Calculated properties

GGA-PBEsol gives CdZnSnO4 (Imma) (+1.6% biaxial strain in the (010) plane) a mean atomic volume of 13 Å3/atom.

GGA-PBE gives cubic FeBaO$_3$ (Pm$\bar{3}$m) (biaxial ε$_∥$ = -1%, (001) plane) a mean atomic volume of 12 Å3/atom. When unstrained FeBaO3 (R3m) is measured, the volume is 13.08 Å³/atom (293 K, diffraction).

LDA predicts that GeSn2C2 (Imm2) (at 0.5 GPa) has a mean atomic volume of 17 Å3/atom.

Stillinger-Weber (force field) predicts that Hg6S2SeTe3 (Cm) has a mean atomic volume of 30 Å3/atom.

GFN1-xTB (tight binding) predicts that In2PAs (P-4m2) has a mean atomic volume of 27 Å3/atom.

PET-OMat-S (machine-learned potential) gives ordered Ga$_{0.5}$In$_{0.5}$N (P$\bar{4}$m2) a mean atomic volume of 14 Å3/atom.

GGA-PBE predicts that ordered Si$_{0.5}$Ge$_{0.5}$O$_2$ (Pmn2$_1$) has a mean atomic volume of 9 Å3/atom.

GGA-PBE gives FeCoPtNi (Pmmm) (+2% biaxial strain in the (001) plane) a mean atomic volume of 13 Å3/atom.

MACE-MPA-0 (machine-learned potential) predicts that ordered Ti$_{0.5}$Zr$_{0.5}$O$_2$ (P$\bar{4}$m2) has a mean atomic volume of 11 Å3/atom.

revPBE predicts that Zr$_2$SnPbO$_6$ (P4/mmm) has a mean atomic volume of 15 Å3/atom.

RPBE gives ordered Ga$_{0.5}$Al$_{0.5}$P (P3m1) (under an applied pressure of 20 GPa) a mean atomic volume of 18 Å3/atom.

GFN1-xTB (tight binding) gives zinc-blende Sn$_{0.5}$Ge$_{0.5}$ (under an applied pressure of 4.5 GPa) a mean atomic volume of 27 Å3/atom.

PET-OMat-S (machine-learned potential) predicts that Sn$_3$Ga (Fm$\bar{3}$m) has a mean atomic volume of 26 Å3/atom.

GGA-PBE gives NiFe$_2$Co$_2$ (I4mm) a mean atomic volume of 11 Å3/atom.

GGA-PBE predicts that In$_2$KCSb (P4mm) has a mean atomic volume of 29 Å3/atom.

Stillinger-Weber (force field) predicts that ordered CdS$_{0.5}$Se$_{0.5}$ (P3m1) (biaxial ε$_∥$ = -1.5%, (0001) plane) has a mean atomic volume of 26 Å3/atom.

PET-MAD-S 1.6 (machine-learned potential) gives GaVScAs (Pmn2$_1$) (under an applied pressure of 16 GPa) a mean atomic volume of 15 Å3/atom.

GFN1-xTB (tight binding) predicts that GaIn$_2$N$_3$ (Cmc2$_1$) has a mean atomic volume of 16 Å3/atom.

AM05 predicts that Cr$_3$TiN$_2$ (Imm2) has a mean atomic volume of 10 Å3/atom.

GGA-PBEsol predicts that SnAlLi$_5$Ag (R3m) has a mean atomic volume of 17 Å3/atom.

vdW-DF-C09 predicts that ordered TaAs$_{0.5}$P$_{0.5}$ (Imm2) has a mean atomic volume of 16 Å3/atom.

GGA-PBEsol predicts that Ba2SnTiO6 (P4/mmm) (-0.5% uniaxial strain along [100]) has a mean atomic volume of 13 Å3/atom.

GFN1-xTB (tight binding) predicts that ordered Ge$_{0.5}$Si$_{4.5}$C$_2$ (Cm) (biaxial ε$_∥$ = +1.5%, (100) plane) has a mean atomic volume of 16 Å3/atom.

GGA-PBEsol gives ordered Ca$_{0.5}$Sr$_{0.5}$SnO$_3$ (P4/mmm) a mean atomic volume of 13 Å3/atom.

GGA-PBE gives Ir$_7$Mn$_5$B$_3$ (P2/m) a mean atomic volume of 13 Å3/atom.

LDA predicts that ZnPbSSe (R3m) has a mean atomic volume of 26 Å3/atom.

GGA-PBE predicts that AlHg$_3$ (I4/mmm) has a mean atomic volume of 24 Å3/atom.

LDA gives CsCl-type InSb (Pm-3m) a mean atomic volume of 25 Å3/atom. In experiments on InSb (F-43m), the volume is 34.12 Å³/atom (diffraction).

MACE-MPA-0 (machine-learned potential) predicts that ordered Hf$_{0.25}$Zr$_{0.5}$Ti$_{0.25}$O$_2$ (I$\bar{4}$) (-2% [110] uniaxial strain) has a mean atomic volume of 11 Å3/atom.

GGA-PBE gives Ni$_7$Co$_2$Fe$_2$Mn (Pmmm) a mean atomic volume of 11 Å3/atom.

LDA predicts that tin monoxide (Pmn2$_1$) (biaxial ε$_∥$ = -2.4%, (010) plane) has a mean atomic volume of 17 Å3/atom. Measurements on unstrained SnO (P4/nmm) find a volume of 17.48 Å³/atom (diffraction).

PET-OMat-S (machine-learned potential) gives gallium arsenide (biaxial ε$_∥$ = +1.5%, (001) plane) a mean atomic volume of 24 Å3/atom. In the lab, unstrained GaAs (F-43m) shows a volume of 22.59 Å³/atom (diffraction).